Relaxed structures from a DFT study of interstitial P in MoSi2 (P6222)

They can include metastable forms and reference structures, such as a clean host or a free molecule. Learned potentials proposed many of the starting structures, and made any amorphous part.

A periodic cell (Mo24PSi48, charge +1), relaxed in r2SCAN with forces of up to 0.28 eV/Å left:
73
Lattice="0 -7.9397 -6.5772 0 -7.9397 6.5772 -9.1679 0 -6.5772" pbc="T T T"
Si -8.033 -8.573 -10.93
Mo -8.135 -5.92 -10.594
Mo -8.027 -9.954 -8.748
Si -5.718 -8.616 -8.708
Si -8.108 -7.351 -8.654
Mo -5.711 -5.963 -8.701
Si -7.983 -4.546 -8.635
Si -6.783 -12.613 -7.154
Mo -4.55 -11.873 -6.559
Si -4.563 -9.256 -6.559
Mo -2.275 -7.96 -6.57
Si -4.545 -6.663 -6.57
Si -6.86 -2.723 -6.598
Si -9.161 -1.337 -6.565
Mo -9.158 -11.951 -6.547
Si -6.899 -10.451 -6.481
Mo -6.876 -7.947 -6.544
Si -6.876 -5.285 -6.545
Mo -4.574 -3.978 -6.548
P -7.04 -14.14 -5.847
Si -3.402 -11.276 -4.375
Mo -5.707 -9.928 -4.365
Mo -1.145 -9.948 -4.375
Si -8.056 -8.612 -4.369
Si -3.431 -8.611 -4.374
Si -5.689 -7.309 -4.41
Mo -8.028 -5.975 -4.401
Mo -3.416 -5.978 -4.405
Si -5.749 -4.622 -4.393
Si -8.004 -3.283 -4.414
Si -3.413 -3.335 -4.377
Mo -5.75 -1.961 -4.389
Si -5.714 -15.281 -4.262
Si -5.741 -12.553 -4.305
Si -8.005 -11.287 -4.338
Si -1.141 -7.305 -4.35
Si -1.201 -4.623 -4.323
Si -8.179 -4.614 -2.362
Si -5.621 -8.62 -2.266
Mo -5.66 -5.978 -2.284
Si -5.69 -3.267 -2.269
Si -3.471 -15.251 -2.192
Mo -1.161 -13.922 -2.206
Si -3.425 -12.596 -2.18
Si -5.737 -11.26 -2.167
Si -1.19 -11.27 -2.17
Mo -8.059 -9.96 -2.225
Mo -3.401 -9.966 -2.201
Si -1.134 -8.62 -2.186
Si -8.043 -7.319 -2.236
Si -3.426 -7.3 -2.199
Si -3.405 -4.638 -2.192
Si -1.167 -3.329 -2.176
Mo -3.453 -1.99 -2.196
Mo -1.22 -5.976 -2.117
Mo -6.792 -8.16 -0.21
Si -0.05 -14.624 -0.014
Si -2.296 -13.223 0.014
Si -2.285 -10.634 0.016
Si -4.553 -9.295 -0.027
Si -0.038 -9.241 0.013
Mo -2.296 -7.977 0.018
Si -4.565 -6.687 -0.047
Si -0.026 -6.65 0.033
Si -2.321 -5.272 0.022
Mo -0.01 -3.977 0.041
Si -2.279 -2.673 -0.002
Mo -1.167 -9.943 2.186
Si -3.463 -8.616 2.18
Si -1.154 -7.321 2.197
Mo -3.473 -5.986 2.184
Si -1.188 -4.637 2.197
Si -1.119 -8.62 4.392

A periodic cell (Mo24PSi48, atomic moments summing to 0.8 μB), relaxed in r2SCAN with forces of up to 0.21 eV/Å left:
73
Lattice="0 -7.9397 -6.5772 0 -7.9397 6.5772 -9.1679 0 -6.5772" pbc="T T T"
Si -8.031 -8.563 -10.932
Mo -8.169 -5.903 -10.581
Mo -8.024 -9.947 -8.752
Si -5.716 -8.608 -8.714
Si -8.106 -7.339 -8.655
Mo -5.705 -5.96 -8.709
Si -7.98 -4.547 -8.633
Si -6.785 -12.632 -7.128
Mo -4.549 -11.873 -6.554
Si -4.562 -9.255 -6.564
Mo -2.273 -7.96 -6.573
Si -4.545 -6.663 -6.573
Si -6.848 -2.73 -6.598
Si -9.161 -1.331 -6.56
Mo -9.162 -11.93 -6.54
Si -6.901 -10.45 -6.484
Mo -6.876 -7.942 -6.544
Si -6.874 -5.288 -6.544
Mo -4.571 -3.979 -6.547
P -7.033 -14.187 -5.828
Si -3.406 -11.275 -4.379
Mo -5.708 -9.918 -4.37
Mo -1.148 -9.948 -4.375
Si -8.055 -8.609 -4.368
Si -3.432 -8.607 -4.378
Si -5.69 -7.309 -4.413
Si -1.147 -7.298 -4.356
Mo -8.028 -5.971 -4.399
Mo -3.423 -5.975 -4.408
Si -5.75 -4.618 -4.388
Si -8.001 -3.279 -4.413
Si -3.418 -3.332 -4.376
Mo -5.751 -1.959 -4.378
Si -5.713 -15.274 -4.275
Si -5.759 -12.565 -4.328
Si -8.006 -11.288 -4.341
Si -1.207 -4.618 -4.325
Si -8.173 -4.609 -2.355
Si -5.609 -8.627 -2.276
Mo -5.661 -5.983 -2.284
Si -5.696 -3.265 -2.26
Si -3.469 -15.248 -2.195
Mo -1.155 -13.922 -2.205
Si -3.424 -12.599 -2.186
Si -5.737 -11.263 -2.181
Si -1.192 -11.269 -2.169
Mo -8.059 -9.962 -2.225
Mo -3.399 -9.966 -2.207
Si -1.132 -8.619 -2.188
Si -8.04 -7.318 -2.226
Si -3.427 -7.297 -2.193
Si -3.414 -4.641 -2.188
Si -1.168 -3.329 -2.173
Mo -3.45 -1.989 -2.197
Mo -1.23 -5.974 -2.119
Mo -6.781 -8.204 -0.231
Si -0.025 -14.612 -0.001
Si -2.294 -13.22 0.013
Si -2.282 -10.632 0.017
Si -4.557 -9.303 -0.03
Si -0.039 -9.245 0.015
Mo -2.286 -7.983 0.02
Si -4.583 -6.705 -0.036
Si -0.027 -6.65 0.035
Si -2.325 -5.274 0.021
Mo -0.005 -3.978 0.044
Si -2.276 -2.673 -0.002
Mo -1.169 -9.936 2.194
Si -3.461 -8.617 2.177
Si -1.154 -7.32 2.2
Mo -3.47 -5.982 2.175
Si -1.19 -4.636 2.197
Si -1.114 -8.618 4.395

A periodic cell (Mo24PSi48, charge +3), relaxed in r2SCAN with forces of up to 0.12 eV/Å left:
73
Lattice="0 -7.9397 -6.5772 0 -7.9397 6.5772 -9.1679 0 -6.5772" pbc="T T T"
P -9.161 -7.96 -12.077
Si -7.624 -8.507 -10.675
Mo -8.015 -9.926 -8.75
Mo -5.712 -5.943 -8.752
Si -7.99 -4.63 -8.784
Si -5.675 -8.571 -8.745
Si -8.055 -7.217 -8.714
Si -8.904 -14.241 -6.86
Si -6.778 -13.151 -6.573
Mo -9.159 -11.877 -6.58
Mo -4.584 -11.91 -6.567
Si -6.859 -10.593 -6.576
Si -4.605 -9.241 -6.585
Mo -2.33 -7.961 -6.569
Mo -6.879 -7.936 -6.574
Si -4.589 -6.644 -6.577
Si -6.878 -5.266 -6.579
Si -6.876 -2.665 -6.585
Mo -4.583 -3.971 -6.546
Si -5.619 -15.16 -4.397
Mo -7.968 -13.848 -4.412
Si -5.742 -12.541 -4.356
Si -7.997 -11.256 -4.383
Si -3.431 -11.277 -4.357
Mo -1.207 -9.964 -4.412
Mo -5.739 -9.925 -4.388
Si -3.549 -8.654 -4.392
Si -8.044 -8.594 -4.405
Si -5.731 -7.286 -4.385
Mo -3.457 -5.964 -4.386
Mo -8.03 -5.949 -4.392
Si -5.778 -4.608 -4.384
Si -1.145 -4.646 -4.392
Si -8.024 -3.293 -4.393
Si -3.392 -3.329 -4.386
Mo -5.712 -1.979 -4.386
Si -1.53 -7.36 -4.112
Si -8.012 -7.33 -2.254
Si -3.458 -15.223 -2.185
Mo -1.143 -13.889 -2.219
Si -3.423 -12.563 -2.172
Si -5.75 -11.256 -2.172
Si -1.185 -11.249 -2.206
Mo -8.029 -9.931 -2.219
Mo -3.46 -9.937 -2.176
Si -5.719 -8.598 -2.184
Si -3.497 -7.311 -2.171
Mo -1.161 -5.959 -2.173
Mo -5.72 -5.944 -2.204
Si -7.968 -4.59 -2.228
Si -3.438 -4.624 -2.19
Si -1.208 -3.353 -2.231
Si -5.735 -3.32 -2.19
Mo -3.456 -1.997 -2.204
Si -1.12 -8.657 -2.141
Si -0.285 -1.647 -0.298
Si -2.294 -13.212 -0.009
Si -2.29 -10.614 -0.002
Si -4.579 -9.233 -0.001
Si 0.001 -9.22 0.014
Mo -6.833 -7.915 0.013
Mo -2.289 -7.942 0.004
Si -0.003 -6.659 0.017
Si -4.561 -6.637 -0.008
Si -2.311 -5.288 0.002
Mo -0.009 -4.003 -0.004
Si -2.395 -2.731 0.007
Mo -1.143 -9.928 2.186
Si -3.439 -8.593 2.194
Si -1.127 -7.283 2.17
Mo -3.434 -5.954 2.192
Si -1.174 -4.62 2.194
Si -1.164 -8.548 4.319

A periodic cell (Mo24PSi48, charge +3, atomic moments summing to 1.6 μB), relaxed in r2SCAN with forces of up to 0.12 eV/Å left:
73
Lattice="0 -7.9397 -6.5772 0 -7.9397 6.5772 -9.1679 0 -6.5772" pbc="T T T"
P -9.163 -7.957 -12.121
Si -7.654 -8.521 -10.673
Si -7.974 -4.625 -8.77
Mo -8.026 -9.933 -8.749
Si -5.68 -8.577 -8.745
Si -8.054 -7.227 -8.697
Mo -5.71 -5.947 -8.748
Si -8.89 -14.242 -6.887
Si -6.784 -13.156 -6.562
Mo -4.585 -11.909 -6.568
Si -6.86 -10.596 -6.575
Si -4.601 -9.249 -6.587
Mo -2.326 -7.994 -6.59
Mo -6.878 -7.94 -6.571
Si -4.586 -6.651 -6.579
Si -6.873 -5.261 -6.574
Mo -9.162 -3.993 -6.578
Si -6.881 -2.662 -6.583
Mo -4.583 -3.971 -6.546
Si -5.629 -15.165 -4.396
Mo -7.967 -13.883 -4.357
Si -7.992 -11.265 -4.385
Mo -5.734 -9.927 -4.385
Mo -1.217 -9.935 -4.356
Si -8.038 -8.601 -4.41
Si -3.538 -8.649 -4.39
Si -5.724 -7.288 -4.389
Mo -3.444 -5.965 -4.389
Mo -8.031 -5.949 -4.397
Si -1.146 -4.653 -4.395
Si -5.779 -4.605 -4.387
Si -8.025 -3.285 -4.397
Si -3.393 -3.333 -4.387
Mo -5.725 -1.976 -4.389
Si -5.743 -12.543 -4.348
Si -3.431 -11.274 -4.348
Si -1.502 -7.347 -4.107
Si -8.002 -7.326 -2.276
Si -3.47 -15.231 -2.191
Mo -1.156 -13.891 -2.221
Si -3.428 -12.569 -2.168
Si -5.745 -11.251 -2.168
Si -1.2 -11.256 -2.193
Mo -8.016 -9.931 -2.222
Mo -3.465 -9.934 -2.168
Si -5.706 -8.589 -2.19
Si -3.491 -7.304 -2.171
Mo -5.713 -5.938 -2.217
Mo -1.149 -5.949 -2.169
Si -7.973 -4.591 -2.232
Si -3.436 -4.62 -2.189
Si -1.202 -3.35 -2.234
Si -5.738 -3.322 -2.19
Mo -3.459 -2.002 -2.216
Si -1.123 -8.649 -2.123
Si -0.295 -1.647 -0.322
Si -2.289 -13.217 -0.008
Mo -0.004 -11.889 -0.001
Si -2.295 -10.618 0.004
Si -4.583 -9.226 -0.002
Si -0.001 -9.222 0.018
Mo -6.838 -7.879 -0.011
Mo -2.289 -7.937 0.008
Si -0.001 -6.656 0.021
Si -4.565 -6.629 -0.012
Si -2.309 -5.284 0.005
Si -2.389 -2.725 0.019
Mo -1.14 -9.928 2.179
Si -3.445 -8.592 2.189
Si -1.132 -7.276 2.166
Mo -3.438 -5.952 2.194
Si -1.178 -4.612 2.195
Si -1.173 -8.551 4.298

A periodic cell (Mo24PSi48, charge +2, atomic moments summing to 0.8 μB), relaxed in r2SCAN with forces of up to 0.11 eV/Å left:
73
Lattice="0 -7.9397 -6.5772 0 -7.9397 6.5772 -9.1679 0 -6.5772" pbc="T T T"
P -9.161 -7.966 -12.129
Si -7.65 -8.504 -10.69
Mo -8.016 -9.923 -8.755
Si -7.979 -4.625 -8.774
Si -5.681 -8.573 -8.748
Si -8.058 -7.224 -8.714
Mo -5.705 -5.944 -8.742
Si -8.878 -14.238 -6.863
Si -6.775 -13.152 -6.564
Mo -9.166 -11.876 -6.583
Mo -4.584 -11.909 -6.571
Si -6.859 -10.591 -6.577
Si -4.602 -9.245 -6.587
Mo -2.343 -7.986 -6.583
Mo -6.88 -7.937 -6.573
Si -4.587 -6.651 -6.577
Si -6.875 -5.261 -6.578
Mo -9.167 -4.006 -6.585
Si -6.883 -2.663 -6.583
Mo -4.583 -3.971 -6.54
Si -5.627 -15.158 -4.395
Mo -7.954 -13.844 -4.368
Si -7.994 -11.259 -4.382
Mo -1.233 -9.97 -4.364
Mo -5.736 -9.924 -4.383
Si -3.54 -8.654 -4.388
Si -8.043 -8.595 -4.405
Si -5.725 -7.289 -4.387
Mo -8.03 -5.95 -4.394
Mo -3.446 -5.969 -4.391
Si -1.139 -4.653 -4.394
Si -5.782 -4.603 -4.386
Si -8.032 -3.287 -4.396
Si -3.389 -3.335 -4.386
Mo -5.723 -1.974 -4.39
Si -5.745 -12.54 -4.349
Si -3.429 -11.277 -4.349
Si -1.501 -7.361 -4.128
Si -8.011 -7.328 -2.257
Si -3.464 -15.229 -2.186
Mo -1.144 -13.891 -2.215
Si -3.425 -12.569 -2.167
Si -5.748 -11.25 -2.166
Si -1.195 -11.255 -2.196
Mo -8.027 -9.931 -2.217
Mo -3.469 -9.936 -2.164
Si -5.712 -8.591 -2.186
Si -3.49 -7.307 -2.173
Mo -1.162 -5.961 -2.175
Mo -5.712 -5.937 -2.218
Si -7.969 -4.588 -2.229
Si -3.437 -4.624 -2.194
Si -1.208 -3.355 -2.231
Si -5.737 -3.319 -2.194
Mo -3.462 -2.003 -2.217
Si -1.119 -8.65 -2.141
Si -0.31 -1.655 -0.303
Si -2.287 -13.215 -0.007
Si -2.293 -10.617 0
Si -4.582 -9.225 0
Si 0.001 -9.218 0.012
Mo -6.817 -7.883 -0.005
Mo -2.288 -7.94 0.006
Si -0.003 -6.661 0.016
Si -4.563 -6.633 -0.011
Si -2.311 -5.288 0.003
Si -2.398 -2.728 0.016
Mo -1.141 -9.927 2.182
Si -3.445 -8.591 2.192
Si -1.127 -7.282 2.171
Mo -3.436 -5.956 2.197
Si -1.177 -4.617 2.197
Si -1.165 -8.55 4.316

A periodic cell (Mo24PSi48, charge +3), relaxed in r2SCAN with forces of up to 0.15 eV/Å left:
73
Lattice="0 -7.9397 -6.5772 0 -7.9397 6.5772 -9.1679 0 -6.5772" pbc="T T T"
Si -8.05 -8.577 -10.936
Mo -8.028 -9.913 -8.77
Si -5.691 -8.562 -8.782
Si -8.064 -7.264 -8.755
Mo -5.732 -5.957 -8.734
Si -8.004 -4.638 -8.736
Si -6.736 -10.311 -6.724
Mo -9.156 -11.947 -6.589
Si -4.535 -9.186 -6.551
Mo -6.871 -7.891 -6.568
Si -4.568 -6.617 -6.554
Si -6.882 -5.245 -6.559
Mo -4.58 -3.962 -6.556
Mo -4.568 -11.85 -6.538
Mo -2.301 -7.943 -6.548
Si -6.874 -2.685 -6.54
P -6.818 -12.253 -5.662
Si -5.73 -15.198 -4.387
Mo -8.076 -13.901 -4.363
Si -3.335 -11.181 -4.384
Mo -5.716 -9.861 -4.351
Mo -1.142 -9.915 -4.364
Si -8.011 -8.607 -4.395
Si -5.706 -7.274 -4.378
Mo -8.024 -5.946 -4.387
Mo -3.428 -5.945 -4.378
Si -5.748 -4.608 -4.392
Si -1.195 -4.636 -4.36
Si -8.011 -3.283 -4.41
Si -3.423 -3.314 -4.369
Mo -5.737 -1.978 -4.367
Si -3.46 -8.566 -4.34
Si -1.153 -7.301 -4.322
Si -8.161 -11.202 -4.209
Si -5.362 -12.452 -4.069
Si -8.105 -7.354 -2.257
Si -8.054 -4.55 -2.309
Si -3.454 -15.224 -2.175
Mo -1.175 -13.916 -2.197
Si -3.387 -12.547 -2.154
Si -1.178 -11.254 -2.174
Mo -3.412 -9.918 -2.157
Si -5.678 -8.585 -2.185
Si -1.131 -8.591 -2.159
Si -3.45 -7.276 -2.159
Mo -5.709 -5.967 -2.235
Mo -1.158 -5.951 -2.166
Si -3.422 -4.614 -2.175
Si -5.742 -3.334 -2.213
Si -1.183 -3.321 -2.171
Mo -3.432 -1.973 -2.19
Si -5.774 -11.183 -2.1
Mo -8.045 -9.921 -2.147
Si -7.287 -5.756 -0.459
Si -2.307 -13.204 0.013
Si -2.285 -10.612 0.02
Si -4.578 -9.234 0.018
Si -0.01 -9.215 0
Mo -6.867 -8.022 0.004
Mo -2.29 -7.931 0.04
Si -4.604 -6.621 0.01
Si -0.001 -6.627 0.012
Si -2.295 -5.258 0.012
Mo -0.003 -3.965 0.016
Si -2.27 -2.656 0.004
Si -0.021 -1.319 0.021
Si -0.151 -14.658 0.058
Mo -1.128 -9.945 2.185
Si -3.479 -8.573 2.207
Si -1.11 -7.298 2.198
Mo -3.43 -5.946 2.204
Si -1.157 -4.62 2.204
Si -1.154 -8.603 4.397

A periodic cell (Mo24PSi48, charge +3), relaxed in r2SCAN with forces of up to 0.19 eV/Å left:
73
Lattice="0 -7.9397 -6.5772 0 -7.9397 6.5772 -9.1679 0 -6.5772" pbc="T T T"
Si -8.07 -8.57 -10.964
Mo -8.047 -9.965 -8.805
Si -5.703 -8.591 -8.771
Si -8.05 -7.294 -8.768
Mo -5.747 -5.952 -8.769
Si -8.004 -4.606 -8.779
P -7.27 -12.225 -7.971
Si -9.163 -14.548 -6.609
Si -4.563 -9.233 -6.576
Mo -6.871 -7.982 -6.599
Mo -2.297 -7.926 -6.584
Si -4.581 -6.638 -6.584
Si -6.89 -5.242 -6.612
Mo -4.601 -3.959 -6.571
Si -6.846 -2.651 -6.639
Mo -4.538 -11.879 -6.547
Si -6.799 -10.501 -6.473
Si -6.624 -13.438 -6.288
Si -7.976 -3.205 -4.555
Mo -8.043 -5.998 -4.493
Si -5.706 -15.241 -4.366
Mo -8.033 -13.896 -4.373
Si -8.015 -11.249 -4.392
Si -3.427 -11.227 -4.384
Mo -1.176 -9.908 -4.407
Si -8.049 -8.588 -4.384
Si -3.454 -8.575 -4.398
Si -5.718 -7.27 -4.396
Si -1.142 -7.276 -4.414
Mo -3.448 -5.944 -4.391
Si -5.763 -4.637 -4.404
Si -1.162 -4.613 -4.385
Si -3.422 -3.325 -4.395
Mo -5.741 -1.979 -4.399
Si -5.706 -12.5 -4.306
Mo -5.726 -9.889 -4.347
Si -8.725 -4.492 -2.78
Si -5.508 -3.252 -2.281
Si -3.496 -15.234 -2.201
Mo -1.255 -13.934 -2.234
Si -3.469 -12.574 -2.192
Si -5.761 -11.236 -2.178
Mo -8.02 -9.903 -2.205
Mo -3.467 -9.907 -2.192
Si -5.719 -8.562 -2.199
Si -1.122 -8.567 -2.223
Si -3.454 -7.284 -2.221
Si -8.06 -7.231 -2.214
Mo -1.146 -5.956 -2.209
Mo -5.701 -5.923 -2.178
Si -3.367 -4.623 -2.196
Si -1.156 -3.303 -2.203
Mo -3.406 -1.968 -2.209
Si -1.354 -11.158 -2.135
Si -2.323 -13.197 0.002
Mo -0.044 -11.883 0.008
Si -2.325 -10.594 0.038
Si -4.601 -9.233 -0.003
Si -0.016 -9.245 -0.007
Mo -6.879 -7.939 0.005
Mo -2.289 -7.947 -0.025
Si -4.503 -6.68 -0.021
Si 0 -6.665 -0.034
Si -2.304 -5.285 -0.05
Mo -0.002 -3.956 -0.027
Si -2.272 -2.655 -0.013
Si -0.015 -1.273 -0.025
Si -1.286 -4.612 2.067
Mo -1.155 -9.927 2.181
Si -3.445 -8.586 2.18
Si -1.154 -7.318 2.156
Mo -3.456 -5.963 2.172
Si -1.117 -8.582 4.371

A periodic cell (Mo24PSi48, charge +2, atomic moments summing to 0.8 μB), relaxed in r2SCAN with forces of up to 0.10 eV/Å left:
73
Lattice="0 -7.9397 -6.5772 0 -7.9397 6.5772 -9.1679 0 -6.5772" pbc="T T T"
Si -8.019 -8.598 -10.954
Mo -7.995 -9.925 -8.765
Si -5.692 -8.588 -8.764
Si -8.074 -7.307 -8.76
Mo -5.817 -5.988 -8.794
Si -8.041 -4.641 -8.752
Si -9.071 -14.629 -6.591
Si -6.877 -13.227 -6.602
Si -6.852 -10.612 -6.578
Si -9.143 -9.248 -6.561
Si -4.596 -9.221 -6.589
Mo -6.874 -7.936 -6.57
Si -9.159 -6.651 -6.57
Si -4.574 -6.615 -6.589
Si -6.901 -5.268 -6.56
Mo -9.109 -11.895 -6.521
Mo -2.293 -7.959 -6.547
Mo -4.66 -3.925 -6.542
Si -6.902 -2.663 -6.53
Si -5.845 -12.56 -4.472
Si -3.386 -11.162 -4.527
Si -5.729 -15.268 -4.396
Mo -8.026 -13.918 -4.379
Si -7.998 -11.243 -4.37
Mo -5.756 -9.916 -4.402
Mo -1.143 -9.939 -4.386
Si -8.028 -8.589 -4.386
Si -3.483 -8.582 -4.377
Si -5.718 -7.285 -4.397
Mo -8.019 -5.968 -4.377
Mo -3.436 -5.964 -4.36
Si -5.745 -4.624 -4.371
Si -8.001 -3.338 -4.38
Si -3.426 -3.32 -4.381
Mo -5.74 -1.993 -4.37
Si -1.112 -7.318 -4.349
Si -1.114 -4.573 -4.293
Si -4.092 -12.433 -2.723
Si -0.922 -11.225 -2.268
Si -3.465 -15.188 -2.193
Mo -1.084 -13.877 -2.191
Mo -8.041 -9.92 -2.183
Mo -3.475 -9.94 -2.221
Si -5.699 -8.58 -2.206
Si -1.121 -8.612 -2.178
Si -8.026 -7.3 -2.207
Si -3.461 -7.304 -2.183
Mo -5.723 -5.966 -2.19
Mo -1.155 -5.964 -2.179
Si -7.946 -4.638 -2.183
Si -3.412 -4.616 -2.187
Si -5.735 -3.315 -2.186
Si -1.171 -3.307 -2.163
Mo -3.43 -1.976 -2.189
Si -5.913 -11.166 -2.12
P -2.646 -12.236 -1.313
Si -4.603 -9.254 0.005
Mo -6.866 -7.957 -0.001
Mo -2.283 -7.99 -0.006
Si -4.578 -6.672 -0.017
Si -2.297 -5.25 -0.019
Mo -4.582 -3.969 -0.005
Mo -0.013 -3.972 0.021
Si -2.259 -2.668 -0.043
Si -0.006 -1.312 0.011
Si -2.223 -10.495 0.117
Si -1.995 -13.483 0.305
Mo -3.45 -6.001 2.107
Mo -1.139 -9.902 2.244
Si -3.463 -8.596 2.21
Si -1.121 -7.283 2.194
Si -1.167 -4.646 2.189
Si -1.121 -8.572 4.397

A periodic cell (Mo24PSi48, atomic moments summing to 0.8 μB), relaxed in r2SCAN with forces of up to 0.12 eV/Å left:
73
Lattice="0 -7.9397 -6.5772 0 -7.9397 6.5772 -9.1679 0 -6.5772" pbc="T T T"
Si -8.081 -8.564 -10.996
Mo -8.039 -9.931 -8.775
Si -5.716 -8.568 -8.759
Si -8.057 -7.303 -8.765
Mo -5.744 -5.979 -8.778
Si -8.006 -4.648 -8.746
Si -6.931 -2.763 -6.695
Mo -6.875 -7.957 -6.555
Si -4.572 -6.629 -6.566
Si -6.89 -5.302 -6.578
Mo -9.159 -4.016 -6.56
Si -6.922 -13.291 -6.512
Mo -4.547 -11.959 -6.462
Si -4.575 -9.235 -6.514
Mo -2.276 -7.873 -6.489
Si -6.983 -10.488 -6.397
Mo -5.877 -1.904 -4.736
Si -3.399 -3.318 -4.478
Si -5.717 -15.227 -4.395
Mo -8.041 -13.891 -4.35
Si -5.767 -12.577 -4.364
Mo -5.737 -9.92 -4.35
Mo -1.136 -9.929 -4.36
Si -8.069 -8.588 -4.368
Si -3.455 -8.574 -4.361
Si -5.713 -7.289 -4.384
Si -1.139 -7.264 -4.356
Mo -8.053 -5.993 -4.409
Si -5.774 -4.625 -4.421
Si -1.178 -4.617 -4.351
Si -8.005 -3.329 -4.413
Si -8.041 -11.293 -4.334
Si -3.412 -11.271 -4.332
Mo -3.457 -5.91 -4.344
P -4.991 -2.727 -2.929
Si -8.176 -4.692 -2.269
Si -3.451 -15.247 -2.169
Mo -1.17 -13.904 -2.193
Si -3.414 -12.587 -2.174
Si -5.755 -11.279 -2.209
Si -1.199 -11.265 -2.185
Mo -8.037 -9.936 -2.2
Mo -3.445 -9.926 -2.201
Si -5.732 -8.576 -2.194
Si -1.124 -8.591 -2.193
Si -8.066 -7.287 -2.199
Si -3.476 -7.285 -2.19
Mo -5.753 -6.002 -2.21
Mo -1.143 -5.971 -2.18
Si -3.384 -4.607 -2.121
Si -1.134 -3.322 -2.149
Mo -3.192 -1.938 -1.932
Si -6.224 -3.689 -1.632
Si -4.591 -9.18 -0.089
Si -0.016 -14.575 0.014
Si -2.311 -13.223 0.03
Mo -4.591 -11.939 -0.04
Mo -0.017 -11.922 0.028
Si -2.293 -10.601 -0.036
Si -0.045 -9.237 0.002
Mo -2.299 -7.95 -0.013
Mo -6.918 -7.862 -0.036
Si -0.001 -6.662 -0.003
Si -4.573 -6.628 0.018
Si -2.289 -5.313 0.024
Si -0.01 -1.288 0.009
Si -2.217 -2.739 0.115
Mo -1.188 -9.927 2.173
Si -3.475 -8.623 2.196
Si -1.163 -7.309 2.198
Mo -3.42 -5.978 2.22
Si -1.162 -4.641 2.195
Si -1.094 -8.576 4.418

A periodic cell (Mo24PSi48, charge -1), relaxed in r2SCAN with forces of up to 0.17 eV/Å left:
73
Lattice="0 -7.9397 -6.5772 0 -7.9397 6.5772 -9.1679 0 -6.5772" pbc="T T T"
Si -8.101 -8.546 -10.989
Si -5.705 -8.633 -8.759
Mo -5.767 -5.973 -8.766
Mo -8.014 -9.946 -8.743
Si -8.042 -7.31 -8.748
Si -8.025 -4.647 -8.74
Si -6.967 -2.749 -6.684
Si -6.914 -13.243 -6.565
Si -4.595 -6.634 -6.564
Si -6.913 -5.309 -6.569
Mo -4.572 -11.948 -6.464
Si -6.923 -10.56 -6.457
Si -4.595 -9.206 -6.493
Mo -6.891 -7.96 -6.534
Mo -2.284 -7.848 -6.464
Mo -6.023 -1.838 -4.701
Si -3.25 -3.529 -4.63
Si -5.757 -15.218 -4.376
Mo -8.042 -13.889 -4.357
Si -5.783 -12.58 -4.365
Si -8.078 -8.59 -4.359
Si -5.728 -7.289 -4.371
Mo -8.07 -5.995 -4.392
Si -5.82 -4.604 -4.432
Si -8.033 -3.32 -4.396
Si -8.036 -11.276 -4.348
Si -3.433 -11.268 -4.326
Mo -5.754 -9.924 -4.347
Mo -1.151 -9.921 -4.345
Si -3.464 -8.582 -4.35
Si -1.145 -7.27 -4.342
Mo -3.451 -5.966 -4.33
Si -1.125 -4.649 -4.31
P -4.653 -2.737 -3.244
Si -3.471 -15.23 -2.158
Mo -1.174 -13.895 -2.188
Si -3.423 -12.582 -2.169
Si -5.783 -11.275 -2.211
Si -1.19 -11.278 -2.189
Mo -8.063 -9.935 -2.198
Mo -3.454 -9.929 -2.195
Si -5.736 -8.579 -2.187
Si -1.124 -8.593 -2.178
Si -8.084 -7.274 -2.2
Si -3.493 -7.294 -2.169
Mo -5.758 -5.965 -2.218
Mo -1.137 -6 -2.156
Si -8.092 -4.665 -2.227
Si -3.375 -4.616 -2.092
Si -1.174 -3.318 -2.134
Si -6 -3.555 -1.847
Mo -3.195 -1.861 -1.845
Mo -4.624 -11.939 -0.056
Si -2.278 -10.569 -0.064
Si -4.624 -9.204 -0.052
Mo -6.916 -7.84 -0.077
Si -0.014 -14.574 0.017
Si -2.308 -13.236 0.029
Mo -0.019 -11.917 0.025
Si -0.029 -9.246 0.021
Mo -2.316 -7.96 0.003
Si -0.009 -6.674 0.016
Si -4.599 -6.631 0.026
Si -2.3 -5.32 0.036
Mo -0.01 -4.023 0.025
Si -0.016 -1.274 0.023
Si -2.215 -2.756 0.138
Mo -1.207 -9.942 2.203
Si -3.507 -8.631 2.219
Si -1.175 -7.315 2.216
Mo -3.439 -5.976 2.226
Si -1.173 -4.647 2.206
Si -1.105 -8.56 4.46
